DFT results

Task: estimate the PBEsol result for Ba4 Br1 Cl1 F4 I2 (I4mm, No. 107).
Answer: volume 26 Å3/atom

Task: estimate the PBE result for Co4 Cu5 Pt3 (Pmm2, No. 25).
Answer: volume 13 Å3/atom

Task: estimate the r2SCAN result for ordered Cd₀.₅Hg₀.₅S₀.₅Se₀.₅ (R3m, No. 160).
Answer: volume 28 Å3/atom

Q: What does PET-OMat-S (machine-learned potential) give for P4 Th1 Y1 (Pmn2₁, No. 31)?
A: The volume is 20 Å3/atom.

Task: estimate the GFN1-xTB (tight binding) result for ordered Si₀.₇₅Ge₀.₂₅ (P4̄m2, No. 115).
Answer: volume 23 Å3/atom

Q: What does PET-OMat-S (machine-learned potential) give for scheelite-type lead molybdenum oxide?
A: The volume is 16 Å3/atom.
In the lab, PbMoO4 (I41/a) shows a volume of 14.88 Å³/atom (diffraction).

Q: What does PBE give for Ru1 Si2 (Fm3̄m, No. 225)?
A: The volume is 15 Å3/atom.

Task: estimate the MS2 result for Ba2 O6 Sn1 Ti1 (Fm3̄m, No. 225).
Answer: volume 13 Å3/atom

Q: What does PBEsol give for orthorhombic CsPbBr3 (Pnma)?
A: The volume is 37 Å3/atom.
Experimentally, it has a volume of 39.66 Å³/atom (293 K, diffraction).

Task: estimate the PBEsol result for 2H-germanium carbide.
Answer: volume 12 Å3/atom

Task: estimate the EAM (force field) result for AgPb (Pm-3m).
Answer: volume 23 Å3/atom

Q: What does SevenNet-l3i5 (machine-learned potential) give for Ba1 Na1 P1 (P6̄2m, No. 189)?
A: The volume is 29 Å3/atom.
Experimentally, Ba1 Na1 P1 (P-62m) has a volume of 28.37 Å³/atom (diffraction).

Task: estimate the PBEsol result for Ag12 Ga1 In2 Sn1 (I4/mmm, No. 139).
Answer: volume 17 Å3/atom

Task: estimate the MACE-MPA-0 (machine-learned potential) result for O4 Sn1 Ti1 (P2₁/c, No. 14).
Answer: volume 11 Å3/atom

Task: estimate the PBEsol result for Na3AgSb4Se7S (Cm).
Answer: volume 24 Å3/atom

Task: estimate the revPBE result for TaNbO5 (P2/m).
Answer: volume 18 Å3/atom

Q: What does PBE give for Co1 Ni1 Pt1 (Imm2, No. 44)?
A: The volume is 13 Å3/atom.

Q: What does PBEsol give for VGe2Sb (R3m)?
A: The volume is 19 Å3/atom.

Task: estimate the PBEsol result for C2 Ga1 V1 (P3m1, No. 156).
Answer: volume 12 Å3/atom

Task: estimate the PBE+D3(BJ) result for Hf4ZrTi3S16 (P-3m1).
Answer: volume 20 Å3/atom

Q: What does MACE-MPA-0 (machine-learned potential) give for Na2HgO2 (I4/mmm)?
A: The volume is 16 Å3/atom.
When it is measured, the volume is 15.49 Å³/atom (diffraction).

Task: estimate the Stillinger-Weber (force field) result for ordered CdS₀.₆Te₀.₄ (I4̄m2, No. 119).
Answer: volume 28 Å3/atom

Task: estimate the vdW-DF-cx result for Br3 Cl1 Ti1 (P2, No. 3).
Answer: volume 28 Å3/atom

Q: What does rigid-ion Morse (force field) give for Ge3 O8 Ti1 (Immm, No. 71)?
A: The volume is 10 Å3/atom.

Q: What does SevenNet-0 (machine-learned potential) give for Ag2 Ba1 S2 (P3̄m1, No. 164)?
A: The volume is 25 Å3/atom.
Measurements on Ag2 Ba1 S2 (P-3m1) find a volume of 23.97 Å³/atom (diffraction).

Q: What does PBE give for Mo6 W1 (C2/m, No. 12)?
A: The volume is 16 Å3/atom.

Task: estimate the PBE result for hexagonal CsMgCl3 (P63/mmc).
Answer: volume 30 Å3/atom

Q: What does PET-OMAD-S (machine-learned potential) give for GaAl2P3 (I-4m2)?
A: The volume is 20 Å3/atom.

Task: estimate the PBEsol result for Al1 As1 Ca1 (P3m1, No. 156).
Answer: volume 24 Å3/atom

Task: estimate the PBEsol result for ordered Sr₀.₅Ca₀.₅Te (P4/mmm, No. 123).
Answer: volume 34 Å3/atom

Q: What does PBEsol+D3(BJ) give for B1 calcium monoselenide?
A: The volume is 24 Å3/atom.

Q: What does PET-MAD-S 1.6 (machine-learned potential) give for Au1 Pt3 (Pm3̄m, No. 221)?
A: The volume is 16 Å3/atom.